Calculated properties

Ir3InAl2 (space group P4/mmm) | PBEsol | volume per atom: 14 Å3/atom
AgBi3Te4 (space group I4/mmm) | BLYP | mean density of states in a window of roughly ±0.4 eV centred on EF: 0.503 states/eV per atom
Cs2MgMnF6 (space group P4/mmm) | r2SCAN | volume per atom: 15 Å3/atom
PtCu3 (space group I4/mmm), (100) facet, d_slab = 3.7 Å | r2SCAN | surface energy γ: 1.9 J/m^2
Sn2Te3 (space group Pnma), two-dimensional structure, layer count 1 | vdW-DF3-opt2 | WF: 5.1 eV
FeCoP4 (space group P2/m), neutral P vacancy (next to 1 Co, 2 Fe and 1 P), 24-atom cell | PBEsol | mean density of states in a window of roughly ±0.4 eV centred on EF: 0.349 states/eV per atom | spin polarisation of the electronic states near the Fermi level: -1.43 % | net spin magnetization integrated over the cell: 0.738 Bohr magnetons | maximum spin magnetic moment on a single atom: 0.340 Bohr magnetons
AcSCl (space group F-43m), (110) facet, d_slab = 17.2 Å | r2SCAN | ionization energy: 5.2 eV
Co6BGe2 (space group P-62m), Zn substituting for Ge, 1 in 6 | HSE06 (remark: doubtful: the cells may be in different spin or electronic states, so their differences needn't come from the stated change) | mean density of states in a window of roughly ±0.4 eV centred on EF: 0.238 states/eV per atom | spin polarisation of the electronic states near the Fermi level: -24.73 % | net spin magnetization integrated over the cell: 27.57 Bohr magnetons | maximum spin magnetic moment on a single atom: 1.763 Bohr magnetons
Zr2Pt2GaAl (space group P-6m2), Ga-site Ge (Ge_{Ga}), on 1 of 6 sublattice sites | HSE06 | mean density of states in a window of roughly ±0.4 eV centred on EF: 0.507 states/eV per atom
In2Ga2BAs5 (space group R3m) | HSE06 (remark: doubtful: it includes the strain energy of another functional's geometry) | ΔEf: -0.1 eV per atom
ilmenite-type calcium tin oxide, Sn-site Cd (Cd_{Sn}), on 1 of 6 sublattice sites | HSE06 | theoretical widest DOS gap near the Fermi level EF: 2.807 eV | theoretical E_gap (HOMO-LUMO): 1.198 eV | net spin magnetization integrated over the cell: 2 Bohr magnetons | maximum spin magnetic moment on a single atom: 0.292 Bohr magnetons [observed: undoped CaSnO3 (R-3): band gap = 4.4 eV (powder, optical absorption)]
Cs2CoSeSF (space group P3m1) | r2SCAN+rVV10 (remark: doubtful) | mh* (harmonic average over directions): 3.991 mₑ
SrHOBr (space group P63mc), O-site N (N_{O}), on 1 of 8 sublattice sites | r2SCAN (remark: doubtful: differences from other cells or methods may come from unequal k-meshes, smearings or other settings) | maximum spin magnetic moment on a single atom: 0.297 Bohr magnetons
RhCo3Ni2 (space group P3m1) | HSE06 (remark: doubtful: it includes the strain energy of another functional's geometry) | ΔEf: 0.0 eV per atom
NbWS2Se2 (space group C2/m) | r2SCAN+SOC | mean density of states in a window of roughly ±0.4 eV centred on EF: 0.450 states/eV per atom
RbMgCrF6 (space group P312) | SevenNet-0 (machine-learned potential) | lowest optical phonon frequency at Γ (imaginary shown as negative): 69.07 cm^-1